Calculated properties

MACE-MPA-0 (machine-learned potential) gives CaAu₂O₄ [I4₁/a] a cell volume per atom of 13.6 Å³ per atom. When it is measured, the volume is 12.86 Å³/atom (diffraction).

DFT-PBEsol predicts that Cs₂SnGeCl₆ [P4/mmm] has a crystal density of 3.590 g/cm3, a mean nearest-neighbour (NN) spacing of 2.863 Å, a cell parameter a of 5.372 Å, a c of 10.74 Å and a mean bond length at the Cl site for 2-fold coordination of 2.685 Å.

DFT-PBE predicts that the GaAlO₃(11-20) surface [R3c] (thickness t = 4.9 Å) has an electron affinity of 4.75 eV.

DFT-PBE gives Mn_Al in β-nickel monoaluminide (on 1 of 16 sublattice sites) a cell parameter a of 2.894 Å, an average bond length at the dopant site (8 nearest neighbors) of 2.523 Å and a relative change in mean atomic volume of 0.104 %.

DFT (LDA) gives Mn₂V₂O₇ (manganese pyrovanadate) [C2/m] a cell parameter a of 6.116 Å, a lattice parameter b of 8.501 Å, a c of 4.968 Å, a crystal density of 4.240 g/cm3, a mean nearest-neighbour (NN) spacing of 1.786 Å and a lattice parameter β (conventional cell) of 101.0 °. Measurements on it find a = 6.713, b = 8.725, c = 4.969 Å (beta, monoclinic, diffraction, on the paper's own axes) and a density of 3.79 g/cm³ (thortveitite type, pycnometry).

DFT-PBE gives neutral Hᵢ in SnSi₅ [P31m] (36-atom supercell) a max. displacement of host atoms of 0.459 Å.

AM05 gives Sn substituting for Sb (site 1 of 2) in a sheet of Bi2Sb4Se3Te6 (25% Sn) a WF of 4.87 eV.

DFT-PBEsol predicts that the SnSi₂(110) surface [I4/mmm] (thickness t = 7.1 Å) (remark: doubtful: the k-mesh, or the interpolation on it, may be too coarse) has a D(E) averaged from about 0.2 eV below to about 0.2 eV above E_F of 0.431 states/eV per atom.

DFT-PBEsol predicts that KNa₂SbS₄ [I-42m] has a cell volume per atom of 24.3 Å³ per atom.

HSE06@PBE gives Li₂GeO₃ (lithium metagermanate) [Cmc2₁] a theoretical lowest direct band-gap energy E_dir of 5.714 eV. Experimentally, it has an optical gap of 6.0 eV.

r2SCAN+rVV10 gives Co_Ag (site 3 of 5) in beta-Ag₈SnSe₆ (on 1 of 16 sublattice sites) (remark: doubtful: the moment doesn't fit the electron count, so bands are partly filled on this k-mesh) a M_tot per cell of 2.111 Bohr magnetons and a max. atomic spin moment m_s of 1.914 Bohr magnetons.

HSE06@PBE predicts that an atomically thin sheet of AlOCl (aluminum oxychloride) [Pmmn] (thickness 1 layer) has a theoretical lowest direct band-gap energy E_dir of 7.532 eV.

DFT (LDA) gives neutral V_C (site 3 of 4) in GeSi₄C₄Sn [P3m1] (30-atom supercell) a D(E) averaged from about 0.4 eV below to about 0.4 eV above E_F of 0.119 states/eV per atom.

DFT-PBEsol gives the (110) surface plane of Cs₂GeF₆ (cesium hexafluorogermanate) [Fm-3m] (thickness t = 6.5 Å) an electron affinity of 1.83 eV.

rev-vdW-DF2 gives FeNi2Br6 [C2/m] a cell volume per atom of 23.6 Å³ per atom.

DFT-PBEsol predicts that the (010) surface of Au2S3 [Fdd2] (7.1 Å film) has a theoretical band gap E_g of 0.41 eV.